Cs2BiInBr6 [R-3] | HSE | theoretical E_gap: 1.25 eV
orthorhombic Hf2SiO6 [Imm2] | r²SCAN | theoretical E_gap: 4.16 eV
tetragonal RbTl2BrCl2 [P4/mmm] | HSE | theoretical E_gap: 3.64 eV
orthorhombic NaGaOSe [Pmc21] | r2SCAN+rVV10 | theoretical E_gap: 2.74 eV
TlPbF3 [R3c] | HSE | theoretical E_gap: 4.67 eV
orthorhombic AgBiSeBr2 [Cmcm] | HSE | theoretical E_gap: 1.30 eV
monoclinic BaBiBS4 [C2/m] | r²SCAN | theoretical E_gap: 2.34 eV [experiment: band gap = 2.34 eV (experimental value quoted from Geng et al.)]
TlInCl2 [Amm2] | HSE | theoretical E_gap: 2.05 eV
orthorhombic MgAl2F8 [C222] | r2SCAN+rVV10 | theoretical E_gap: 7.80 eV
Nb4CrGe3 [I4/mcm] | r²SCAN | theoretical E_gap: 0.00 eV
zincblende zinc(II) sulfide [F-43m] | DD-RSH-CAM with spin-orbit coupling | theoretical E_gap: 4.05 eV [experiment: band gap = 3.8 eV (cubic, single crystal)]
monoclinic Rb2GaCl7 [P21/m] | HSE | theoretical E_gap: 4.32 eV
defect chalcopyrite cadmium aluminum selenide | rev-vdW-DF2 | theoretical E_gap: 1.96 eV [experiment: band gap = 3.08 eV (13 K, optical energy gap)]
monoclinic Sn2SeS [P21/m] | HSE06 with spin-orbit coupling | theoretical E_gap: 0.93 eV
monoclinic La2NiFeO6 [C2/m] | HSE | theoretical E_gap: 1.18 eV
HAsO2 [P21/c] | HSE | theoretical E_gap: 5.02 eV
trigonal K2Sn2Ge2O7 [P-3m1] | HSE | theoretical E_gap: 3.31 eV
InGaTe2 [R3m] | HSE06 with spin-orbit coupling | theoretical E_gap: 0.56 eV
hexagonal CdB21N21 [P-6] | HSE | theoretical E_gap: 4.12 eV
monoclinic Hg2S2O7 [C2/c] | HSE | theoretical E_gap: 3.99 eV
monoclinic NaAsS2 [P21/c] | HSE | theoretical E_gap: 2.17 eV [experiment: band gap = 2.23 eV]
TlAgS [Pnma] | HSE06+D3 | theoretical E_gap: 1.23 eV
Ti(SeO3)2 [P-3] | HSE | theoretical E_gap: 3.67 eV
tetragonal Li2PtH4 [I4/mmm] | G0W0 with spin-orbit coupling | theoretical E_gap: 2.10 eV
monoclinic KNaRhH5 [Cm] | DD-r2SCANH with spin-orbit coupling | theoretical E_gap: 3.19 eV
Na2GeSeCl2 [P21/m] | HSE | theoretical E_gap: 1.04 eV
triclinic VMoO5(OH) [P1] | HSE | theoretical E_gap: 3.01 eV
InI [Pm-3m] | HSE | theoretical E_gap: 1.17 eV
orthorhombic ScAlGe [Cmcm] | r²SCAN | theoretical E_gap: 0.00 eV
monoclinic Tc7CuSi13 [Cc] | HSE | theoretical E_gap: 0.88 eV
orthorhombic caesium metavanadate (CsVO3) [Pbcm] | G0W0 with spin-orbit coupling | theoretical E_gap: 5.62 eV [experiment: optical gap = 3.4 eV (absorption edge, approximate)]
cubic Rb2NaTlBr6 [Fm-3m] | an optimally tuned hybrid with spin-orbit coupling | theoretical E_gap: 3.22 eV